Within GGA-PBE, PdNiAlBi (Pmn2_1) (remark: without LO-TO splitting) is found to have a highest Γ-point phonon frequency of 279 cm-1. Within GGA-PBEsol, a neutral S interstitial in zinc-blende CdS (F-43m) (32-atom cell) is found to have a max. displacement of host atoms of 1.105 Å. Within r²SCAN, a neutral Pt vacancy (site 1 of 2) in PtPd2NiSi4 (Pm) (32-atom cell, from the pure elements) (remark: doubtful: it includes the strain energy of another functional's geometry) is found to have a defect formation energy of 2.43 eV. In substituting for Zn in Li2ZnGe (F-43m) (site fraction 1/8) was studied in PET-MAD-S 1.6 (machine-learned potential), where its substitutional energy equals 0.95 eV. The (11-20) surface of Be3ZnS2Te2 (R3m) (7.7 Å film) was studied in r²SCAN, where its electron affinity equals 3.17 eV. Within GGA-PBEsol, MgZnO2 (C2) is found to have a lattice parameter along the a axis of 4.574 Å, a lattice parameter b of 13.60 Å and a lattice parameter c of 4.574 Å. HfNb8N9 (I4_1md) (dopants far apart) was studied in SCAN, where its calculated largest spacing between adjacent energy levels near the Fermi level equals 0.416 eV and its calculated electronic gap between occupied and empty levels equals 0.000 eV. Within MACE-MPA-0 (machine-learned potential), the (10-10) facet of TiCrC2 (R-3m) (3.4 Å thick film) is found to have a γ_surf of 2.64 J/m^2. orthorhombic InS (Pnnm) was studied in GGA-PBEsol, where its lattice parameter along the a axis equals 4.368 Å, its lattice parameter b equals 10.66 Å, its lattice parameter c equals 3.942 Å, its mass per unit volume equals 5.316 g cm⁻³, its mean distance to the closest neighbouring atom equals 2.514 Å and its shortest interatomic distance equals 2.514 Å. Experiment gives InS (Pnnm) a = 4.443, b = 10.642, c = 3.94 Å (diffraction, on the paper's own axes) and a density of 5.18 g/cm³. Within GGA-PBE, the (110) facet of cubic BN (8.9 Å thick film) (remark: doubtful: it includes the strain energy of another functional's geometry) is found to have a γ_surf of 3.10 J/m^2. Co substituting for Mn in Hf2Mn (Fd-3m) (site fraction 1/8) was studied in LDA (remark: doubtful: it includes the strain energy of another functional's geometry), where its substitutional energy equals -0.55 eV. Within PET-OMAD-S (machine-learned potential), a neutral Ta-site vacancy (12-fold site) in Ta3V3B4 (P2/m) (30-atom supercell, referenced to the pure elements) is found to have a defect formation energy of 3.04 eV. Bi substituting for P in MoP (P3m1) (1 in 18) was studied in LDA, where its density of states N(E) averaged over approximately EF ± 0.4 eV equals 0.421 states/eV per atom. The (110) facet of Ga2PAs (Pmc2_1) (6.9 Å thick film) was studied in HSE06@PBE, where its electron affinity equals 3.54 eV. Within GGA-PBE, Ti substituting for Zr in ZrTe (P-6m2) (5.56% Ti-doped) is found to have a density of states N(E) averaged over approximately EF ± 0.4 eV of 0.306 states/eV per atom. Within r²SCAN, RbFeCl3 (P63/mmc) is found to have a magnetic moment per atom of 0.80 μB per atom. Within LDA, N substituting for S in TaSTe (P-6m2) (25% N-doped) is found to have a density of states N(E) averaged over approximately EF ± 0.4 eV of 0.679 states/eV per atom. Within PET-OMat-S+D3(BJ) (machine-learned potential), a sheet of Y2Se3 (R-3m) (2L) is found to have a cleaving energy of 0.33 J/m^2. The (100) facet of rutile-type IrO2 (13.5 Å thick film) was studied in optB86b-vdW, where its density of states N(E) averaged over approximately EF ± 0.2 eV equals 0.717 states/eV per atom. Within GGA-PBE, the (100) facet of Ga2AlP3 (I-4m2) (7.7 Å thick film) (remark: doubtful: it includes the strain energy of another functional's geometry) is found to have a γ_surf of 0.79 J/m^2. Within EAM (force field), the (11-20) facet of L11 CuNi (R-3m) (7.4 Å thick film) is found to have a γ_surf of 2.78 J/m^2. Within MACE-MPA-0 (machine-learned potential), CoNiAl5 (Cm) (remark: without LO-TO splitting) is found to have a highest Γ-point phonon frequency of 383 cm-1. Within GGA-PBEsol, a (10-10) film of Ta2NbN3 (approximately 14 Å thick, indexed in the unit cell of the ordered structure) is found to have a lattice parameter along the a axis of 2.892 Å, a lattice parameter b of 5.186 Å, a mean distance to the closest neighbouring atom of 2.046 Å and a thickness d from the bottommost to the topmost atom of 12.55 Å. Within GGA-PBEsol, TaPtAl2 (Pmc21) is found to have a V/N of 15.6 Å³ per atom.